Computed values

hybrid DFT (HSE06) gives the (110) AgSn4Sb5 surface (space group I4/mmm, no. 139) (12.0-Å-thick slab) a calculated VBM–CBM gap of 0.0 eV.
DFT (r2SCAN) gives the (001) Pd6Au5Al surface (space group Immm, no. 71) (18.7-Å-thick slab) a calculated VBM–CBM gap of 0.0 eV.
r2SCAN+rVV10 gives the (110) surface of MnRu2Sn (space group Fm-3m) (6.5 Å film) (remark: not the ground state) a calculated VBM–CBM gap of 0.0 eV.
hybrid DFT (HSE06) gives the (110) surface of Rb2Co2NiS4 (space group Fmmm) (7.3 Å film) a calculated VBM–CBM gap of 1.1 eV.
HSEsol gives Ca2MnI6 (space group P-31m) a calculated VBM–CBM gap of 4.0 eV.
HSEsol predicts that CsSrCaO6I (space group R3, no. 146) has a calculated VBM–CBM gap of 4.3 eV.
hybrid DFT (HSE06) gives the (11-20) LaAgSeTe surface (space group R-3m, no. 166) (9.5-Å-thick slab) a calculated VBM–CBM gap of 2.4 eV.
GAM predicts that the (001) Au3GaSn surface (space group P2_1/m, no. 11) (8.6-Å-thick slab) has a calculated VBM–CBM gap of 0.0 eV.
In experiments on bulk VO2 (monoclinic), the band gap is 0.7 eV (semiconducting phase below 67 C). hybrid DFT (HSE06) gives the (101) facet of vanadium(IV) oxide (VO2) (space group I4/m, no. 87) (8.1-Å-thick slab) (remark: doubtful) a calculated VBM–CBM gap of 1.0 eV.
MS1 predicts that a 2D form of ordered GeS0.375Se0.375Te0.25 (space group Cm, no. 8) (number of layers: 1) has a calculated VBM–CBM gap of 1.2 eV.
DFT (r2SCAN) predicts that a (100) slab of iridium dioxide (IrO2) (around 9 angstroms thick, outermost oxygen swapped out for sulfur) has a calculated VBM–CBM gap of 0.0 eV.
hybrid DFT (HSE06) predicts that Ag4CuIn3 (space group P3m1, no. 156) has a calculated VBM–CBM gap of 0.0 eV.
In the lab, bulk LiMgN (alloy, Fm-3m) shows a band gap of 3.3 eV. sX-LDA predicts that the (110) facet of lithium magnesium nitride (LiMgN) (space group F-43m, no. 216) (3.5-Å-thick slab) has a calculated VBM–CBM gap of 1.6 eV.
optB86b-vdW gives NaICl2 (space group P6_3/mmc, no. 194) a calculated VBM–CBM gap of 1.4 eV.
DFT (r2SCAN) gives Bi3SbTe6 (space group P2_1/m, no. 11) a calculated VBM–CBM gap of 0.7 eV.
M05 predicts that ordered BaNa0.5Li0.5TeF (space group P-4m2, no. 115) has a calculated VBM–CBM gap of 4.5 eV.
In the lab, ZrSe2 (P-3m1) shows a band gap of 1.1 eV (film, doped, 1 layer, 300 K, ARPES). N12-SX predicts that a 2D form of zirconium(IV) selenide (ZrSe2) (space group R-3m, no. 166) (4-layer) has a calculated VBM–CBM gap of 1.0 eV.
DFT (r2SCAN) predicts that a sheet of WReS4 (space group P-1) (2 layers) (remark: doubtful: the gap is so narrow that the bands may be crossed or inverted) has a calculated VBM–CBM gap of 0.1 eV.
vdW-DF-C09 gives the (110) surface of VAgAl2 (space group P4/mmm) (9.7 Å film) a calculated VBM–CBM gap of 0.0 eV.
HISS gives the (001) surface of wolframite-type FeMoO4 (space group P2/c) (4.9 Å film) a calculated VBM–CBM gap of 3.6 eV.
DFT (PBEsol) gives the (110) surface of MgNbPt2 (space group P4/mmm) (6.1 Å film) a calculated VBM–CBM gap of 0.0 eV.
HISS predicts that Ti2TaMn (space group P4/mmm, no. 123) has a calculated VBM–CBM gap of 0.0 eV.
DFT (PBEsol) gives CrMnNi4 (space group Amm2, no. 38) (remark: doubtful) a calculated VBM–CBM gap of 0.0 eV.
N12-SX predicts that the (11-20) ordered In0.6Ga0.4P0.8Sb0.2 surface (space group R3m, no. 160) (6.2-Å-thick slab) has a calculated VBM–CBM gap of 1.0 eV.
hybrid DFT (HSE06) gives Cs4TeSeO8 (space group Cmmm, no. 65) a calculated VBM–CBM gap of 1.8 eV.
In the lab, bulk AgCd2GaS4 (Pmn21) shows a band gap of 2.15 eV (300 K). HSE12 predicts that the (100) AgCd2GaS4 surface (space group I-42m, no. 121) (8.6-Å-thick slab) has a calculated VBM–CBM gap of 2.6 eV.
As measured, BiB3O6 (C2) has a band gap of 4.55 eV (single crystal). HSE06@PBE gives α-BiBO (space group C2, no. 5) a calculated VBM–CBM gap of 5.3 eV.
HSEsol predicts that the (101) surface of Ti4CoBi2 (space group I4/mcm) (4.4 Å film) (remark: doubtful) has a calculated VBM–CBM gap of 0.3 eV.
DFT (LDA) gives the (001) Y2Zr2N3 surface (space group C2/m, no. 12) (11.1-Å-thick slab) a calculated VBM–CBM gap of 0.0 eV.
hybrid DFT (HSE06) gives the (110) NiBi2 surface (space group Pa-3, no. 205) (9.2-Å-thick slab) a calculated VBM–CBM gap of 0.0 eV.
BLYP predicts that the (11-20) La2CoAlO6 surface (space group R-3, no. 148) (5.4-Å-thick slab) (remark: doubtful: the gap is so narrow that the bands may be crossed or inverted) has a calculated VBM–CBM gap of 0.1 eV.
hybrid DFT (HSE06) predicts that Sr3Ca3As4P2 (space group P-62m, no. 189) has a calculated VBM–CBM gap of 0.7 eV.